ZrSiSe (P4/nmm): calculated and measured properties

### Lattice constant c
| source | value | notes |
|---|---|---|
| DFT (PBEsol) | 8.345 Å | calculated |
| PBE+D3(BJ) | 8.361 Å | calculated |
| DFT (r2SCAN) | 8.471 Å | calculated |
| DFT (PBE) | 8.667 Å | calculated |
| expt. | 8.36 Å | diffraction |
| expt. | 8.365 Å | tetragonal |

### Lattice constant a
| source | value | notes |
|---|---|---|
| DFT (PBEsol) | 3.595 Å | calculated |
| PBE+D3(BJ) | 3.59 Å | calculated |
| DFT (r2SCAN) | 3.577 Å | calculated |
| DFT (PBE) | 3.611 Å | calculated |
| expt. | 3.623 Å | tetragonal |

### Density
| source | value | notes |
|---|---|---|
| DFT (PBEsol) | 6.1 g/cm³ | calculated |
| rev-vdW-DF2 | 5.93 g/cm³ | calculated |
| DFT (r2SCAN) | 5.84 g/cm³ | calculated |
| r2SCAN+rVV10 | 5.92 g/cm³ | calculated |
| DFT (PBE) | 5.81 g/cm³ | calculated |
| PBE+D3(BJ) | 6.11 g/cm³ | calculated |
| DFT-LDA | 6.22 g/cm³ | calculated |
| expt. | 5.98 g/cm³ | tetragonal, X-ray density |